In experiments on unstrained CaS (Fm-3m), the volume is 23.03 Å³/atom (diffraction).
Task: estimate the PET-OMAD-S (machine-learned potential) result for rock-salt CaS (+2.4% uniaxial strain along [001]).
Answer: volume per atom 22.7 Å³/atom

Q: What does r2SCAN give for NbRh (P4/mmm)?
A: The ΔEf is -0.45 eV atom⁻¹.

Q: What does PBEsol give for D022-TiGa3 (I4/mmm, #139) (+1% biaxial strain in the (001) plane)?
A: The phonon contribution to the basal-plane electrical resistivity at room temperature is 12.73 μΩ·cm, the c-axis resistivity due to electron-phonon scattering at room temperature is 13.68 μΩ·cm, the e-ph coupling constant is 0.225 and the average distance an electron travels between collisions at room temperature is 11.58 nm.

Q: What does LAK give for C1 Ta1 Ti1 W1 (P-6m2, #187)?
A: The average DOS within approximately ±0.2 eV of the Fermi level is 0.739 states/eV per atom.

Task: estimate the HSE06@PBE result for As1 In2 P1 (P3m1, #156).
Answer: calculated bandgap 0.75 eV

Task: estimate the PBEsol result for As1 Ca1 Mg2 Sb1 (P3m1, #156) (3 + 3 superlattice).
Answer: κl,avg (300 K) 3.120 W/(m K), phonon thermal conductivity κph in the plane normal to c at room temperature 3.404 W/(m K), c-axis phonon thermal conductivity κph at room temperature 2.554 W/(m K) and average κL at room temperature (isotopically pure) 3.146 W/(m K)

When unstrained As1 Ga1 (F-43m) is measured, the volume is 22.59 Å³/atom (diffraction).
Q: What does GFN1-xTB (tight binding) give for As1 Ga1 (+1.2% uniaxial strain along [110])?
A: The volume per atom is 24.2 Å³/atom.

Q: What does GW (G0W0@PBE) give for CaMg2As2 (P-3m1) (+1.5% biaxial strain in the (0001) plane, other dimensions held)?
A: The calculated bandgap is 1.92 eV.

When BaAlGeH (P3m1) at ambient pressure is measured, the highest zone-centre phonon is 1250 cm⁻¹ (powder, infrared and inelastic neutron scattering).
Task: estimate the PBEsol result for BaAlGeH (P3m1) (at 2 GPa) (remark: without LO-TO splitting).
Answer: top zone-centre optical mode 1258 cm^-1

In experiments on Ca1 O1 (Fm-3m), the bulk modulus is 111 GPa (300 K).
Task: estimate the PBEsol result for Ca1 O1.
Answer: bulk modulus 116 GPa

Task: estimate the MS2 result for hcp Cd (at 4 GPa) (remark: doubtful: the cell's symmetry or starting geometry may have kept it from a lower structure).
Answer: average DOS within approximately ±0.2 eV of the Fermi level 0.281 states/eV per atom and average Fermi velocity 11.43 10⁵ m/s

Task: estimate the HSE06 result for perovskite KVF3 (Pm-3m) (remark: not the ground state).
Answer: calculated bandgap 3.06 eV